Simulation summary

TPSSh predicts that half-Heusler BiRhTi has a mean atomic volume of 20.0 Å^3/atom.

PBEsol gives AgAlTe₂ (space group Pmn2₁) a mean atomic volume of 30.1 Å^3/atom. As measured, AgAlTe2 (I-42d) has a volume of 29.31 Å³/atom (diffraction).